First-principles data

formula; symmetry; functional; result; experimental value
rock-salt RbI; Fm-3m; rev-vdW-DF2; formation energy -1.53 eV per atom; formation enthalpy = -330.5 kJ/mol (NaCl type, 298 K)
erbium chloride (ErCl3); C2/m, monoclinic; HSE06+D3; formation energy -2.57 eV per atom; formation enthalpy = -998.7 kJ/mol (298 K)
Ni31Si12; P321; MS2; spin moment of Ni 0.00 μB; -
GdIr2; Fd-3m, cubic; r2SCAN+D3; net magnetic moment 2.35 μB per atom; saturation moment per atom = 2.3 μB (MgCu2 type, 0 K)
BiCdO2Cl; P21/m; r2SCAN0; calculated least direct gap 5.30 eV; -
Pb7Bi4Se13; C2/m, monoclinic; r²SCAN; volume 29.8 Å³ per atom; volume = 28.80 Å³/atom (300 K, diffraction)
6H-B phase of Ba3NiSb2O9; -; r2SCAN+rVV10; "lattice constant a 5.775 Å; lattice constant c 14.292 Å"; a = 5.837, c = 14.392 Å (hexagonal elpasolite, X-ray diffraction)
spinel magnesium chromite; -; rev-vdW-DF2; calculated band gap 1.72 eV; MgCr2O4 (Fd-3m): optical gap = 1.95 eV (nanostructure, diffuse reflectance)